{"compound": "monoclinic Ba2V4Te3O18", "space_group": "C2/c", "system": "on the r2SCAN structure", "method": "TASK", "theoretical E_g (direct) [eV]": 3.53}
{"compound": "α-K2Hg3Sn2S8", "method": "revPBE+D3", "lattice parameter a [Å]": 19.568, "b-axis lattice constant [Å]": 9.905, "lattice constant c [Å]": 8.244, "measured": "a = 19.563, b = 9.853, c = 8.467 Å (293 K, diffraction, on the paper's own axes)"}